First-principles data

lanthanum gallate (space group No. 11) / DFT (r2SCAN) / calculated E<sub>g</sub>^dir: 4.02 eV [lab value: LaGaO3 (Pnma): band gap = 4.4 eV]
chromium monogermanide (space group No. 198) / DFT (r2SCAN) / E<sub>f</sub>: 0.06 eV/atom
Ca2Fe3Si4 (space group Cmcm) / DFT (r2SCAN) / V/N: 16.4 Å3/atom
Ti<sub>2</sub>AlN (space group No. 194) / PBEsol+DMFT at 600 K with a fixed double counting / spectral weight on magnetic ions normalised to the total at the poorer edge of the DMFT energy gap, assigned 0 if there is no gap or a broad band sets it: 0.00 %
Cs<sub>10</sub>MoAs<sub>14</sub>O<sub>3</sub>SI<sub>2</sub> (space group No. 1) / r²SCAN+rVV10 / net magnetization: 0.00 Bohr magnetons per atom
TiGeMoS<sub>4</sub> (space group No. 1) / r²SCAN+rVV10 / E<sub>f</sub>: -1.00 eV/atom
Cd<sub>3</sub>NiCr<sub>8</sub>S<sub>16</sub>(112) surface (space group No. 9) / DFT (r2SCAN) (remark: may be polar) / surface energy: 0.92 J/m^2
ZrFe<sub>2</sub>Cu (space group No. 63) / DFT (r2SCAN) / E<sub>f</sub>: 0.04 eV/atom
CuGe2Sb2 (space group P3m1) / r²SCAN+rVV10 / calculated density: 5.87 g/cm^3 / energy relative to the most stable decomposition products: 251 meV atom⁻¹ / cohesive energy: 3.32 eV/atom / DOS at E<sub>F</sub>: 0.25 per eV per atom
Ag<sub>2</sub>CdSiSeS<sub>3</sub>(110) surface (space group No. 8) / DFT (r2SCAN) / surface energy: 0.44 J/m^2
KTlBiF<sub>6</sub> (space group No. 47) / DFT (r2SCAN) / net magnetization: 0.00 Bohr magnetons per atom
Co<sub>6</sub>CuP<sub>4</sub> (space group No. 187) / DFT (r2SCAN) / shear modulus: 99 GPa / elastic modulus: 259 GPa